DFT results

HSE predicts that Hg2TeI2 (I-42d, #122) has a calculated band gap of 0.90 eV.

HSE predicts that AlSCl7 (Pc) has a calculated band gap of 4.02 eV.

HSE gives Ra2HfO4 (P21/c, #14) a calculated band gap of 4.67 eV.

HSE gives 2H-WS2 (P63/mmc) a calculated band gap of 1.60 eV. When it is measured, the band gap is 1.35 eV (2H).

r2SCAN+U+rVV10 gives black dioptase (CuSiO3) (R-3) a calculated band gap of 2.62 eV. In experiments on it, the band gap is 3.52 eV (dehydrated dioptase, powder, 300 K, UV-VIS reflectance).

r²SCAN predicts that CaMgGe2 (P21/c, #14) has a calculated band gap of 0.00 eV.

r²SCAN gives Ge2Si3Se5 (P-1) a calculated band gap of 1.12 eV.

HSE predicts that SrB4O7 (Pmn21) has a calculated band gap of 9.18 eV. Measurements on SrB4O7 (Pmn21) find an optical gap of 10.33 eV (orthorhombic Pmn21, optical absorption edge).

HSE gives CuAu-ordered copper indium sulfide a calculated band gap of 1.13 eV. When CuInS2 (I-42d) is measured, the band gap is 1.53 eV (bulk).

r²SCAN gives bridgmanite (magnesium metasilicate) a calculated band gap of 6.88 eV. Experiment gives MgSiO3 (enstatite, Pbca) a band gap of 8.8 eV (300 K, normal-incidence specular reflectance).

HSEsol predicts that Ca4As6O19 (I23) has a calculated band gap of 4.55 eV.

r2SCAN+rVV10 predicts that KNa2CdBiO (Cmcm, #63) has a calculated band gap of 0.00 eV.

DD-r2SCANH with spin-orbit coupling gives Pb2OI2 (C2/m, #12) a calculated band gap of 2.86 eV.

HSE gives B8 magnesium telluride a calculated band gap of 1.50 eV. As measured, MgTe (F-43m) has a band gap of 3.6 eV.

HSE predicts that magnesium fluoride (Cmce, #64) has a calculated band gap of 9.19 eV. Experiment gives MgF2 (P42/mnm) a band gap of 12.0 eV.

r²SCAN gives Ti3TcO8 (C222, #21) a calculated band gap of 1.17 eV.

HSE gives Na6Cd2O2(O2)3 (P-6m2, #187) a calculated band gap of 1.83 eV.

r2SCAN+rVV10 gives CrP2N5 (P-1, #2) a calculated band gap of 1.71 eV.

r2SCAN+U+rVV10 gives FeReF7 (C2/c) a calculated band gap of 0.25 eV.

r2SCAN+rVV10 gives AgAu(OH)2 (P-1, #2) a calculated band gap of 0.39 eV.

r2SCAN+U predicts that Fe3RhO6 (Cm) has a calculated band gap of 1.35 eV.

HSE gives NiCoMnMo4B7N7SeS7Br3Cl3 (P3, #143) a calculated band gap of 1.51 eV.

r2SCAN+rVV10 predicts that TiSe2 (R-3c) has a calculated band gap of 0.00 eV. Experimentally, TiSe2 (1T, normal state (1x1x1), P-3m1) has a band gap of 0.08 eV (300 K, ARPES).

r2SCAN+U predicts that rubidium ferrite (Pna21, #33) has a calculated band gap of 3.67 eV.